Benchmark for beta-SO3

### Volume
| source | value | notes |
|---|---|---|
| expt. | 13.78 Å³/atom | diffraction |
| r2SCAN+rVV10 | 13.4 Å³/atom | calculated |
| r2SCAN | 13.92 Å³/atom | calculated |
| optB86b-vdW | 13.31 Å³/atom | calculated |

### Density
| source | value | notes |
|---|---|---|
| expt. | 2.42 g/cm³ | asbestos-like form |
| r2SCAN+rVV10 | 2.48 g/cm³ | calculated |
| r2SCAN | 2.39 g/cm³ | calculated |
| optB86b-vdW | 2.5 g/cm³ | calculated |

### Formation energy
| source | value | notes |
|---|---|---|
| expt. | -454.5 kJ/mol, or -1.178 eV/atom | formation enthalpy, β, 298 K |
| expt. | -105.92 kcal/mol, or -1.1483 eV/atom | formation enthalpy, β, 298 K |
| expt. | -105.2 kcal/mol, or -1.14 eV/atom | formation enthalpy, β |
| expt. | -454.51 kJ/mol, or -1.1777 eV/atom | formation enthalpy, beta |
| r2SCAN+rVV10 | -1.137 eV/atom | calculated |
| r2SCAN | -1.117 eV/atom | calculated |
| optB86b-vdW | -1.101 eV/atom | calculated |